crystal & space group & system & measured & method & remark & result \\
\hline
TmAgTe2 & P-421m & - & - & r²SCAN & - & net magnetization 0.47 μB per atom \\
zinc blende boron arsenide & - & -2% uniaxial strain along [001] & unstrained BAs (zincblende, F-43m): band gap = 1.83 eV (single crystal, UV-Vis transmission) & evGW0@r2SCAN & - & theoretical band gap E$_g$ 1.63 eV \\
CdMg$_2$Te$_5$Zn$_2$ & #119 & - & - & LDA & - & orientationally averaged effective hole mass (harmonic average) 0.260 m_e \\
Al$_2$Mg$_2$S$_2$Se$_3$ & #164 & -4.5% uniaxial strain along [1-100], other dimensions held & - & rVV10 & - & lowest Γ-point phonon frequency excluding acoustic modes (imaginary reported as negative) 36.16 cm⁻¹ \\
BeTe$_2$Zn & #31 & - & - & LDA & - & mean clamped-ion dielectric constant 8.258; orientationally averaged refractive index in the long-wavelength limit 2.874 \\
vanadium pentasulfide & #11 & +1% biaxial strain in the (001) plane, other dimensions held & - & rVV10 & - & lowest Γ-point phonon frequency excluding acoustic modes (imaginary reported as negative) 55.75 cm⁻¹ \\
TiSnS4 & I-4 & - & - & mBEEF & - & volume 28.6 Å³ per atom \\
strontium hafnate & #63 & +3% biaxial strain in the (010) plane & - & HSE06+BSE & - & n(589 nm) with excitonic effects 2.111 \\
ordered ZrSe$_{1.5}$Te$_{0.5}$ & #156 & on the lattice of Pt2Se3Te & - & HSE06+D3(BJ) & - & density of states within about 0.2 eV of the Fermi energy 0.186 states/eV per atom \\
Ta3Pd & Pm-3n & - & - & vdW-DF-C09 & without LO-TO splitting & top zone-centre optical mode 247 cm⁻¹ \\
Al$_2$N$_3$PSb$_2$ & #156 & - & - & SevenNet-l3i5 (machine-learned potential) & doubtful: it relaxed to a cell whose proportions differ from the given one's by over 8% & volume 15.2 Å³ per atom \\
BaSnSr & #216 & - & - & PET-OMAD-S (machine-learned potential) & - & longitudinal acoustic velocity (polycrystalline average) 3.104 km s⁻¹; transverse sound velocity v$_t$ of the polycrystalline aggregate 1.700 km s⁻¹; Debye temperature from elastic constants 159.5 K \\
MoSi$_2$Ti & #12 & - & - & PBEsol & - & bulk modulus B 176 GPa \\
WV3N4 & Pmm2 & - & - & MACE-MPA-0 (machine-learned potential) & - & E$_{form}$ -0.81 eV/atom \\
AgCu$_2$Mg & #139 & - & - & PBEsol & - & Debye temperature from elastic constants 322.1 K \\
CsRbCa2As2 & P4mm & - & - & PBEsol & - & bulk modulus B 22 GPa \\
Ga$_3$In$_2$P$_3$Te$_3$ & #25 & - & - & PBEsol & - & bulk modulus B 49 GPa \\
MoNbSe$_2$Te$_2$ & #156 & - & - & PBEsol+DMFT & - & largest persistent d-electron local moment in the paramagnet 0.280 μB; largest instantaneous d-electron local moment 1.788 μB; quasiparticle mass renormalization 1.176 \\
NaGaS2 & I-42d & on the lattice of AgGaS2 & - & r²SCAN & without LO-TO splitting & top zone-centre optical mode 390 cm⁻¹ \\
Ga1 Hf1 Ti2 & P4/mmm, tetragonal & - & - & PBEsol & - & electron-phonon resistivity at 300 K 38.2 uOhm cm \\
AsBeNa & #194 & - & - & HSE06 & - & theoretical band gap E$_g$ 2.01 eV \\
Ag4Br2I5Cl & Cm & - & - & HSE06+D3(BJ) & - & density of states within about 0.4 eV of the Fermi energy 0.377 states/eV per atom \\
GeSnSr$_2$Zn$_2$ & #187 & - & - & PBEsol & without LO-TO splitting & top zone-centre optical mode 217 cm⁻¹ \\
NiSn & #194 & - & volume = 18.18 Å³/atom (diffraction) & PET-OMat-S (machine-learned potential) & - & volume 17.4 Å³ per atom \\
PtS$_2$SnTe$_2$ & #156 & - & - & rev-vdW-DF2 & - & volume 25.4 Å³ per atom \\
AsRbSn & #156 & - & - & PBEsol & - & volume 32.8 Å³ per atom \\
Mn$_3$Mo$_2$Si & #166 & on the lattice of Nb2Mn3Si & - & PBEsol+DMFT & - & largest persistent d-electron local moment in the paramagnet 1.584 μB; largest instantaneous d-electron local moment 2.484 μB \\
B$_7$PSb$_6$ & #119 & - & - & PBEsol & without LO-TO splitting & top zone-centre optical mode 650 cm⁻¹ \\
AsBO$_3$Sr$_3$ & #194 & on the lattice of Ca3BAsO3 & - & r²SCAN & - & theoretical band gap E$_g$ 2.54 eV \\
Br$_2$CY$_2$ & #166 & +1.2% shear strain between [11-20] and [0001] & - & r2SCAN+D3(BJ) & - & lowest Γ-point phonon frequency excluding acoustic modes (imaginary reported as negative) 78.94 cm⁻¹ \\
ordered PdGe$_{0.4}$Si$_{0.6}$ & #123 & - & - & HSE12s & - & density of states within about 0.2 eV of the Fermi energy 0.359 states/eV per atom \\
GeHfNi & #62 & on the lattice of TiNiGe & - & r²SCAN & - & average nearest-neighbor distance ⟨d$_{NN}$⟩ 2.426 Å; mean distance between the hafnium site and the 11 closest atoms 2.763 Å \\